First-principles data

formula; space group; case; method; remark; volume [Å³/atom]; observed
Ti2SiGe; Pmmm; -; r2SCAN meta-GGA; -; 15.2; -
Ba2ScTaO6; P4/mmm; -; DFT (PBE); -; 14.3; -
WMoS4; P-6m2; -; GFN1-xTB (tight binding); doubtful: it relaxed to a cell whose proportions differ from the given one's by over 8%; 17.3; -
SnSiGe2; P3m1; -1.5% strain applied along the [11-20] axis; PET-OMat-S (machine-learned potential); -; 25.8; -
anatase titanium(IV) oxide; I41/amd; -1% equibiaxial strain in (001); GFN1-xTB (tight binding); -; 10.1; unstrained TiO2 (I41/amd): volume 12.01 Å³/atom (diffraction)
LuY2O4Cl; P4/mmm; -; DFT (PBE); -; 16.7; -
sodium sulfhydrate; Pbcm; -; DFT (PBEsol); -; 16.4; -
TmLi2In; Fm-3m; -; DFT (PBEsol); -; 20.3; -
RbK5Cl6; C2/m; -; PET-MAD-S 1.6 (machine-learned potential); -; 31.9; -
Ga2TeSe; R3m; -; r2SCAN+D3(BJ); -; 27.4; -
rock-salt aluminium nitride; -; -; DFT-LDA; -; 8.1; AlN (P63mc): volume 10.43 Å³/atom (diffraction)
α-Si3N4; P31c; -1% uniaxial strain along [11-20]; DFT (PBEsol); -; 10.5; unstrained Si3N4 (P31c): volume 10.49 Å³/atom (diffraction)